Computed values

GGA-PBE gives rhombohedral Br4Cs6O (space group R-3c) a volume of 45.3 Å³/atom.
Stillinger-Weber (force field) gives zinc-blende ZnS (space group F-43m) (-3.6% biaxial strain in the (001) plane) a volume of 19.3 Å³/atom. Experimentally, unstrained ZnS (F-43m) has a volume of 19.78 Å³/atom (diffraction).
r²SCAN predicts that α-tantalum metal has a volume of 18.1 Å³/atom. Experiment gives it a volume of 18.01 Å³/atom (diffraction).
MACE-MPA-0 (machine-learned potential) predicts that trigonal Co3NiPbSi (space group P3m1) has a volume of 13.4 Å³/atom.
PET-MAD-S 1.6 (machine-learned potential) predicts that monoclinic hafnium zirconate (HfZrO4) (space group P21/m) (biaxially strained by -1% in the (010) plane) has a volume of 11.1 Å³/atom.
MACE-MPA-0 (machine-learned potential) predicts that trigonal CdMgO3Zn (space group P3m1) has a volume of 13.8 Å³/atom.
MACE-MPA-0 (machine-learned potential) predicts that orthorhombic AsIn2P (space group Ima2) has a volume of 28.1 Å³/atom.
MACE-MPA-0 (machine-learned potential) gives cubic AgBiCl6CsRb (space group F-43m) a volume of 32.9 Å³/atom.
SevenNet-l3i5 (machine-learned potential) gives trigonal CPbSnTa (space group P3m1) a volume of 21.2 Å³/atom.
PET-OMat-S (machine-learned potential) gives spinel MgSc2Se4 (space group Fd-3m) a volume of 25.4 Å³/atom.
GGA-PBEsol gives cubic AgLi2Sn (space group F-43m) (P = 20 GPa) a volume of 13.8 Å³/atom. Measurements on AgLi2Sn (F-43m) at ambient pressure find a volume of 17.58 Å³/atom (diffraction).
GGA-PBEsol gives monoclinic As3In7P4 (space group Cm) a volume of 26.6 Å³/atom.
GGA-PBE predicts that cubic In2MnO4 (space group Fd-3m) (biaxially strained by -1.5% in the (001) plane) has a volume of 13.4 Å³/atom.
GGA-PBEsol gives ZrMoTe8 (space group P422) a volume of 28.7 Å³/atom.
PET-OMAD-S (machine-learned potential) gives cubic lithium zinc phosphide (LiZnP) (space group F-43m) (biaxially strained by +2% in the (001) plane) a volume of 15.6 Å³/atom. Measurements on unstrained LiZnP (F-43m) find a volume of 16.08 Å³/atom (diffraction).
GGA-PBE gives Hf2InC MAX phase (space group P63/mmc) (+3% biaxial strain in the (0001) plane) a volume of 18.6 Å³/atom.
GGA-PBEsol gives Al5ZnO8 (space group F-43m) a volume of 9.6 Å³/atom.
GGA-PBEsol predicts that fcc ruthenium metal has a volume of 13.4 Å³/atom. Experimentally, Ru (P63/mmc) has a volume of 13.57 Å³/atom (diffraction).
r²SCAN predicts that CuSe (space group Fm-3m) has a volume of 16.6 Å³/atom. Experimentally, CuSe (P63/mmc) has a volume of 19.31 Å³/atom (diffraction).
MACE-MPA-0 (machine-learned potential) predicts that orthorhombic HfO9Pb3Sn2 (space group Cmmm) has a volume of 14.1 Å³/atom.
PBEsol+D3(BJ) gives tetragonal Ca2GeLaP (space group P4mm) a volume of 30.1 Å³/atom.
MACE-MPA-0 (machine-learned potential) gives cobalt blue (CoAl2O4) (remark: not the ground state) a volume of 9.8 Å³/atom.
GGA-PBE predicts that Cs4AgF5 (space group C2/m) has a volume of 29.7 Å³/atom.
r²SCAN gives cubic niobium metal (Nb) (space group Fm-3m) a volume of 18.9 Å³/atom. When Nb (Im-3m) is measured, the volume is 17.98 Å³/atom (diffraction).